Computed values

compound & symmetry & case & theory & remark & volume [Å3/atom] & measured \\
\hline
PtNiSi2 & Pmc21 & - & DFT-r2SCAN & - & 13.5 & - \\
Ag2 Cu3 & C2/m & - & SG4 & - & 13.6 & - \\
Sc3CoNiZn & I4/mmm & - & DFT-r2SCAN & doubtful: the cells may be in different spin or electronic states, so their differences needn't come from the stated change & 16.3 & - \\
AcScSeO6 & P312 & - & optB88-vdW & - & 14.0 & - \\
T′-phase La2CuO4 & - & (110) plane strained biaxially by +2% & PET-MAD-S 1.6 (machine-learned potential) & - & 14.6 & unstrained La2CuO4 (Cmce): volume = 13.58 Å³/atom (diffraction) \\
B2 Cr1 Re1 & Amm2 & - & DFT-HSE06 & - & 9.0 & - \\
Bi1 K1 Te2 & R-3m & - & DFT-r2SCAN & - & 37.2 & - \\
AgAlS2 & R-3m & -3.6% uniaxial strain along [1-100] & DFT-PBEsol & - & 18.8 & unstrained AgAlS2 (P3m1): volume = 18.14 Å³/atom (diffraction) \\